Computed values

- HfSnPtSe<sub>6</sub> (R3), under biaxial strain of +1.2% in the (0001) plane: HSEsol theoretical energy gap 1.1 eV
- Be<sub>4</sub>TeSe<sub>3</sub> (Amm2): GW (G₀W₀@HSE06) theoretical energy gap 3.7 eV
- TaMn<sub>4</sub>Os (F-43m): r2SCAN+rVV10 theoretical energy gap 0.0 eV
- CuAlCOCl<sub>4</sub> (P-1), +0.5% [100] uniaxial strain: HSE06+D3(BJ) (remark: doubtful: the cell may not be fully relaxed) theoretical energy gap 5.5 eV
- w-BN, shear strain of +2.25% between the [11-20] and [1-100] directions: HSE06 theoretical energy gap 6.4 eV; vs lab value: unstrained BN (phase not stated): band gap = 5.9 eV (298 K)
- Mo<sub>2</sub>Si (P-3m1): LDA theoretical energy gap 0.0 eV
- WTi<sub>2</sub>C<sub>2</sub>Si (P6<sub>3</sub>/mmc): HSE06 theoretical energy gap 0.0 eV
- β-TaNO (P21/c), +1.6% biaxial strain in the (010) plane, other dimensions held: rVV10 theoretical energy gap 2.0 eV; vs lab value: unstrained TaNO (P21/c): band gap = 2.4 eV (powder, diffuse reflectance)
- Li<sub>2</sub>MgCdBiSb (Pmm2): r2SCAN0 theoretical energy gap 1.8 eV
- MgTiO<sub>3</sub> (Cmcm), cell parameters taken from MgSiO<sub>3</sub>: TM theoretical energy gap 1.6 eV; vs lab value: unstrained MgTiO3 (geikielite, R-3): band gap = 3.7 eV
- 27R-SiC (R3m), -3% [1-100] uniaxial strain: GW (G₀W₀@r2SCAN) theoretical energy gap 2.4 eV; vs lab value: unstrained SiC (α, P63mc): band gap = 3.03 eV
- CsK<sub>2</sub>H<sub>6</sub>N<sub>3</sub> (Cm): r2SCAN theoretical energy gap 2.5 eV
- HfMo5Ga2 (P-4m2): SOGGA theoretical energy gap 0.0 eV
- Ca2HgF6 (Immm), +1.2% biaxial strain in the (001) plane: DD-RSH-CAM theoretical energy gap 8.7 eV
- CsGaS<sub>2</sub> (R-3m): HSE06 theoretical energy gap 2.5 eV
- In<sub>3</sub>O<sub>4</sub>I (P4/mmm), cell parameters taken from Bi<sub>3</sub>O<sub>4</sub>I: LAK theoretical energy gap 0.0 eV